First-principles data

GGA-PBE predicts that HgCdTe2 [#160] has a configurational energy (P-4m2 ordering taken as zero) of -0.792 meV atom⁻¹. LDA predicts that Ru2Rh [#15] has a density of states within about 0.2 eV of the Fermi energy of 0.928 states/eV per atom. RPBE gives Hf2ZrTiSi4 [#6] a calculated energy gap of 0.0 eV. GGA-PBE gives chalcopyrite copper indium selenide [#122] a mean atomic volume of 25 Å³ per atom. As measured, it has a volume of 24.26 Å³/atom (diffraction). GGA-PBE gives Sr2Ti2Ir4Ga [#12] a formation energy from the elements of -0.6 eV atom⁻¹. GGA-PBEsol gives Na2Zn2O3 [#14] (-3.6% biaxial strain in the (100) plane) an orientationally averaged effective hole mass (harmonic average) of 0.694 m_0, an energy relative to the unstrained structure of 13.56 meV atom⁻¹ and a mean in-plane normal stress in the tension-positive convention of -4.117 GPa. MACE-MPA-0 (machine-learned potential) gives TbSnAs [P-6m2] a lowest zone-center optical phonon frequency (negative if imaginary) of 14.63 cm-1. GGA-PBEsol predicts that Zn4Te3S [#215] (-0.8% biaxial strain in the (001) plane) (remark: doubtful) has a conduction-band effective mass of 0.10 m_0. r²SCAN+rVV10 predicts that SnGe7Se8 [#8] has a formation energy from the elements of -0.2 eV atom⁻¹. PBE+U gives K2AgFeF6 [#225] (-2% uniaxial strain along [111]) (remark: not the ground state) a highest spin magnetic moment among all atomic sites of 4.340 μ_B. GGA-PBE gives VSi [#62] a ρ of 4.931 g cm⁻³, a mean distance to the closest neighbouring atom of 2.427 angstrom, a lattice constant a of 6.028 angstrom, a b of 3.701 angstrom, a unit cell dimension c of 4.772 angstrom and a minimum nearest-neighbour distance for V of 2.453 angstrom. PBE+D3(BJ) predicts that ScSe (scandium monoselenide) [#164] (-1% biaxial strain in the (0001) plane) has a lattice constant a of 3.721 angstrom, a unit cell dimension c of 21.45 angstrom, a ρ of 4.800 g cm⁻³, a mean distance to the closest neighbouring atom of 2.647 angstrom, a shortest Se–neighbor distance in the first coordination shell of 2.581 angstrom and a distance from selenium to the furthest atom in its first coordination sphere of 2.786 angstrom. rSCAN predicts that cubic lanthanum aluminum oxide [#221] (+1.2% biaxial strain in the (111) plane) has a conduction-band effective mass of 0.56 m_0. GGA-PBE predicts that ZrTi3O8 [#65] (-2.4% biaxial strain in the (010) plane, other dimensions held) (remark: doubtful) has a conduction-band effective mass of 0.97 m_0. r²SCAN gives PtCu3 [#12] (-2.25% biaxial strain in the (100) plane) a lattice constant a of 8.760 angstrom, a b of 2.671 angstrom, a unit cell dimension c of 4.308 angstrom, a ρ of 13.04 g cm⁻³, a mean distance to the closest neighbouring atom of 2.517 angstrom and a shortest Cu–neighbor distance in the first coordination shell of 2.500 angstrom. PBE+D3(BJ) predicts that BiSbS3 [#160] has a mean atomic volume of 25 Å³ per atom. LDA predicts that a nanosheet of BN (boron nitride) (-1.2% uniaxial strain along a shortest lattice vector) has an energy relative to the unstrained structure of 3.792 meV atom⁻¹ and a uniaxial stress (tension positive) of -3.496 N/m. LDA gives Hf2ZrNbO8 [#25] (+2.4% biaxial strain in the (010) plane) a mean atomic volume of 11 Å³ per atom. SevenNet-l3i5+D3(BJ) (machine-learned potential) predicts that ZrHf3O8 [#21] (remark: without LO-TO splitting) has a top zone-centre optical mode of 797 cm-1. r²SCAN predicts that Sb (elemental antimony) [#221] has a mean atomic volume of 30 Å³ per atom. As measured, it has a volume of 31.55 Å³/atom (diffraction). r²SCAN predicts that L12 Ni3Pt [#221] has a magnetization M of 0.7 Bohr magnetons per atom. As measured, it has a saturation moment per atom of 0.415 μB (Cu3Au type, 0 K, ordered state). GGA-PBE gives NaAgGeO3 [#25] a formation energy from the elements of -1.2 eV atom⁻¹. GGA-PBE predicts that PtAg3 [Pm-3m] has a mean atomic volume of 17 Å³ per atom. MACE-MPA-0 (machine-learned potential) predicts that SnWO5 [#38] has a lowest zone-center optical phonon frequency (negative if imaginary) of -60.69 cm-1. PBE+U gives a nanosheet of MnBiSbTe4 (+3.6% biaxial strain in its plane) an E_vac − E_VBM of 5.0 eV. revPBE predicts that GaAlAs2 [#156] has a GH of 38.22 GPa, a Young's modulus E in the Hill approximation of 95.01 GPa, a C11 of 117.8 GPa, a C12 of 39.55 GPa and a C13 of 26.40 GPa. LAK gives Cr4AlPbC2 [#187] a magnetization M of 0.7 Bohr magnetons per atom. GGA-PBE predicts that SbAgSn2In2 [P-6m2] has a formation energy from the elements of 0.1 eV atom⁻¹. SCAN gives a nanosheet of WMoS4 (on the lattice of WMoSe4) an electron affinity (EA) of 4.9 eV. GGA-PBEsol predicts that LiFeF3 [Cmc21] (+2.4% biaxial strain in the (001) plane) has a highest spin magnetic moment among all atomic sites of 3.507 μ_B. SCAN predicts that Ba4Nb2O9 [P-3m1] has a calculated energy gap of 3.5 eV. LDA gives LaIn3 [#221] (remark: doubtful: it includes the strain energy of another functional's geometry) a formation energy from the elements of -0.5 eV atom⁻¹. In experiments on LaIn3 (Pm-3m), the formation enthalpy is -209 kJ/mol (AuCu3 type, 298 K, calorimetry).